compound & symmetry & case & observed & functional & remark & theoretical band gap [eV] \\
\hline
orthorhombic Ta-W-Mo compound TaW$_{2}$Mo & Cmm2 & - & - & PBEsol & - & 0.0 \\
orthorhombic cobalt nickel arsenide CoNiAs$_{2}$ & Pmma & - & - & LAK & - & 0.0 \\
rhombohedral AlBiO$_{3}$ & - & - & - & HSE06@PBE & - & 4.2 \\
cadmium telluride & - & - & band gap = 1.56 eV (0 K) & PBEsol & - & 0.6 \\
triclinic Al$_{2}$GaInY$_{2}$N$_{6}$ & P1 & - & - & optB88-vdW & - & 2.3 \\
trigonal ZnSiSb$_{2}$ & P3m1 & - & - & PBE & - & 0.0 \\
rhombohedral cadmium chloride & R-3m & 2D form, 1 layer thick & bulk CdCl2 (R-3m): band gap = 6.4 eV (single crystal, near-normal-incidence reflectance) & HSE06@PBE & - & 5.3 \\
rhombohedral Mg$_{2}$PBr & R3m & - & - & HSE06@PBE & - & 1.2 \\
monoclinic Ga$_{2}$Al$_{2}$PAs$_{2}$Sb & P2 & - & - & HSE06+D3(BJ)-ATM & - & 1.1 \\
trigonal cadmium zinc oxide CdZnO$_{2}$(11-20) surface & P3m1 & 16.8 Å thin film & - & PBEsol & - & 0.4 \\
monoclinic tin platinum sulfide SnPtS$_{4}$ & P2/m & - & - & LDA & - & 0.6 \\
rhombohedral GaAl$_{3}$MgCdO$_{8}$ & R3m & - & - & LDA & - & 3.3 \\
rhombohedral bismuth telluride & R-3m & 2D form, 1 layer thick & Bi2Te3 (rhombohedral tetradymite, R-3m): band gap = 0.14 eV (film, 10 layers, 300 K, ARPES) & vdW-DF-cx & - & 1.0 \\
tetragonal Ga-Al compound GaAl$_{2}$ & I4/mmm & - & - & LDA & - & 0.0 \\
monoclinic tungsten molybdenum sulfide WMoS$_{4}$ & Cm & 2D form, 1 layer thick & WMoS4 (alloy, P63/mmc): band gap = 2.2 eV (1 layer, 300 K, scanning tunnelling spectroscopy) & HSE06@PBE & - & 2.3 \\
orthorhombic Sn$_{2}$SiGeO$_{8}$ & Immm & - & - & HSEsol & - & 3.2 \\
rhombohedral IGZO(11-20) surface & R3m & 4.9 Å thin film & bulk InGaZnO4 (phase not stated): band gap = 3.4 eV & r2SCAN & - & 1.6 \\
Sb$_{8}$Se$_{6}$Te$_{3}$S$_{3}$ & - & 2D form & - & HSE06 & doubtful: a label or description may not fit the structure that was computed & 1.1 \\
rhombohedral HfSiC$_{2}$ & R3m & - & - & PBEsol & - & 1.2 \\
rhombohedral CdZnC$_{2}$O$_{6}$ & R-3 & - & - & PBE+D3 & - & 3.1 \\
Pt-Ga compound Pt$_{2}$Ga$_{3}$ & - & thin (0001)-oriented layer, thickness: approx. 10 Å & - & PBEsol & - & 0.0 \\
tetragonal Mg$_{3}$H$_{2}$Cl$_{4}$(100) surface & I4/mmm & 10.9 Å thin film & - & HSE06@PBE & - & 5.4 \\
orthorhombic germanium monosulfide & Pnma & 2D form, 2-layer & GeS (Pnma): band gap = 1.6 eV (nanostructure, 60 layers, absorption edge) & HSE03 & - & 1.9 \\
monoclinic ZrHf$_{2}$S$_{3}$Se$_{3}$ & Cm & 2D form, 3-layer & - & vdW-DF-C09 & - & 0.5 \\